DFT results

Crystal & Space group & Case & Method & Result & measured \\
\hline
Cu$_{4}$Zn$_{2}$SiGeS$_{8}$ & C2 & uniaxial [010] strain of +1% & HSE06 hybrid DFT & computed E$_{g}$ 2.32 eV & - \\
ScTe (scandium monotelluride) & P6$_{3}$/mmc & biaxially strained by +1.5% in the (10$\bar{1}$0) plane & optB88-vdW & cell volume per atom 25.9 Å³ per atom & unstrained ScTe (P63/mmc): volume = 24.71 Å³/atom (293 K, diffraction) \\
CaLuSeS & P4mm & - & r2SCAN meta-GGA & electronic density of states near the Fermi level (within about 0.2 eV) 0.268 states/eV per atom; polycrystalline shear modulus in the Voigt-Reuss-Hill approximation 49.87 GPa; VRH-averaged elastic modulus E 123.1 GPa; C$_{11}$ 136.6 GPa; C$_{12}$ 74.12 GPa; C$_{13}$ 21.18 GPa & - \\
chalcopyrite silver aluminum diselenide & - & - & DFT-LDA & computed lowest direct band-gap energy E$_{dir}$ 1.001 eV & band gap = 2.55 eV (chalcopyrite) \\